DFT results

Within EAM (force field), W2Cu (Fm-3m) is found to have a polycrystalline shear modulus in the Voigt-Reuss-Hill approximation of 42.47 GPa, a Young's modulus (Voigt–Reuss–Hill average) of 118.8 GPa, an elastic stiffness constant C11 of 252.9 GPa, an elastic stiffness constant C12 of 168.7 GPa, an elastic stiffness constant C44 of 42.71 GPa and an isotropic Poisson ratio (VRH) of 0.399.
CuInS2 (P63/mmc) was studied in DFT-PBE, where its volume equals 23.5 Å^3/atom. Experiment gives CuInS2 (I-42d) a volume of 21.04 Å³/atom (diffraction).